ScRe4Al8 (No. 139) | r2SCAN | average volume per atom: 15.9 Å3/atom
La2Co3Si5 (No. 72), nonmagnetic calculation | r2SCAN | average volume per atom: 16.0 Å3/atom
Li2Gd3Mg13Ru2 (P4/mmm) | r2SCAN | average volume per atom: 22.2 Å3/atom
Co2ZrTl (Fm-3m) | r2SCAN | average volume per atom: 16.0 Å3/atom
Hf2SeS3 (No. 156) | LDA | average volume per atom: 21.4 Å3/atom
Mn2GeSe4 (No. 111) | r2SCAN | average volume per atom: 25.7 Å3/atom; vs measured: Mn2GeSe4 (Pnma): volume = 23.35 Å³/atom (diffraction)
BiGa2OF7 (Imm2) | HSE06 | average volume per atom: 14.4 Å3/atom
La2O2Cl (No. 129) | r²SCAN+rVV10 | average volume per atom: 22.2 Å3/atom
3R-MoSeS (R3m) | r²SCAN+rVV10 | average volume per atom: 19.2 Å3/atom
MnCr(BO3)2 (No. 2) | PBE | average volume per atom: 9.0 Å3/atom
Pd2ZrS4 (No. 88) | r2SCAN | average volume per atom: 18.1 Å3/atom
RbK2Br3 (I4/mmm) | r²SCAN+rVV10 | average volume per atom: 36.8 Å3/atom
europium(II) carbodiimide (No. 166) | PBE | average volume per atom: 16.8 Å3/atom
RbPaSe3 (No. 62) | r²SCAN+rVV10 | average volume per atom: 32.2 Å3/atom
potassium fluoborate (No. 82) | r2SCAN | average volume per atom: 13.2 Å3/atom; vs measured: KBF4 (Pnma): volume = 13.97 Å³/atom (diffraction)
Cs2CuSbSe4 (Fddd) | r²SCAN+rVV10 | average volume per atom: 33.2 Å3/atom
cobalt(II) metasilicate (No. 15) | r²SCAN+U | average volume per atom: 10.4 Å3/atom; vs measured: CoSiO3 (Pbca): volume = 10.62 Å³/atom (diffraction)
U2GeAsTe2 (No. 131) | r2SCAN | average volume per atom: 25.9 Å3/atom
CePr2I2Br5 (No. 139) | r²SCAN+U | average volume per atom: 32.7 Å3/atom
Rh4Pt4B (No. 139) | PBE | average volume per atom: 14.2 Å3/atom
CsFeSnS3 (No. 63) | r²SCAN+rVV10 | average volume per atom: 27.5 Å3/atom
copper silver sulfide (No. 63) | r²SCANh | average volume per atom: 19.4 Å3/atom; vs measured: volume = 18.00 Å³/atom (diffraction)
RuSi2P4 (P1) | r2SCAN | average volume per atom: 16.3 Å3/atom
BeHF (No. 63) | r²SCAN+rVV10 | average volume per atom: 10.3 Å3/atom